Formula	Space group	System	Functional	Remark	Result	measured
HfAc2N2S2	I4/mmm	uniaxial strain ε = -1.5% along [001]	HSE06	-	electron effective mass 0.39 m_e	-
SnSiN2	Ima2	at 20 GPa	PET-OMat-S+D3(BJ) (machine-learned potential)	-	volume 11 Å³/atom	-
H4CoO2F2	C2/m	-	r²SCAN+rVV10	-	mean distance from the Co site to its 6 nearest neighbours 2.051 Å	-
Ag3POTe3	Cm	-	HSE06	-	calculated band gap 0.9 eV	-
Ca2Sr2NaB3N6	Fmmm	-	SevenNet-l3i5 (machine-learned potential)	-	shear modulus (Hill average) 34.99 GPa; Young's modulus (Hill average) 90.56 GPa; Poisson's ratio (Hill average) 0.294; longitudinal speed of sound in a polycrystal 6.107 km/s; transverse speed of sound in a polycrystal 3.298 km/s; elastic Debye temperature 448.8 K	-
InGa6P7	R3m	-	PBEsol	-	hole mass (harmonic mean over directions) 0.299 m_e	-
MgCd3S4	R3m	-	PBEsol	-	electron effective mass 0.15 m_e	-
Ga2Al4Sb3As3	Cm	-	r2SCAN	-	density 4.442 g/cm³; mean distance to the nearest neighbour 2.526 Å; lattice constant a 21.80 Å; lattice constant b 4.195 Å; lattice constant c 7.260 Å; β of the conventional cell 109.4 °	-
C2H10N2O5	P21212	+1.6% biaxial strain in the (100) plane	HSE06+D3	-	volume 8 Å³/atom	unstrained C2H10N2O5 (P21212): volume = 8.27 Å³/atom (diffraction)
MoCsSO6	P312	-	HSE06	-	calculated band gap 1.8 eV	-
C28H20F4N6	P2_1/m	at 3 gigapascals	optPBE-vdW	doubtful: the cell isn't fully relaxed; without LO-TO splitting	highest zone-center phonon 3396 cm-1	-
C18H10Cl2O2S2	P-1	at 8 gigapascals	PET-MAD-S 1.6+D3(BJ) (machine-learned potential)	-	volume 9 Å³/atom	C18H10Cl2O2S2 (P-1) at ambient pressure: volume = 11.20 Å³/atom (130 K, diffraction)
LuSeH	P-6m2	-	HSEsol	-	calculated band gap 2.0 eV	-
In3AuAg4	P2/m	-	r2SCAN	-	density of states within about 0.2 eV of the Fermi level 0.267 states/eV per atom	-
Ti2GeN	R-3m	-	rev-vdW-DF2	-	density of states within about 0.2 eV of the Fermi level 0.646 states/eV per atom; mean Fermi velocity 3.912 10⁵ m/s	-
SnSc2S4	Cmcm	-	PBEsol	-	electron effective mass 0.54 m_e	-
Ga13P2	R-3m	-	HSE06	-	density of states within about 0.4 eV of the Fermi level 0.319 states/eV per atom	-
Rb2SeCl4Br2	I4/mmm	-	r2SCAN	-	volume 30 Å³/atom	-
PtSn2S3Se3	P3m1	at 1.5 gigapascals	HSE06+D3	-	volume 22 Å³/atom	-
AlB2-type chromium diboride	-	-	LDA	doubtful	lowest optical phonon at the zone centre (negative if imaginary) 440.4 cm⁻¹	-
Hg5S3Se2	Cm	+0.8% uniaxial strain along [010]	r2SCAN	-	longest distance from Hg to its first shell of neighbours 2.683 Å; mean transverse strain -0.307 %	-
SrTe3	P-421m	-	AM05	doubtful: this method may have relaxed the cell to another structure than the given one	elastic constant C13 11.85 GPa; elastic constant C33 77.18 GPa; elastic constant C44 26.17 GPa	-
C3I3N3	R-3c	at 3 gigapascals	rVV10	-	volume 19 Å³/atom	-
Pt2SnS2Se4	P-3m1	-	N12-SX	-	calculated band gap 0.3 eV	-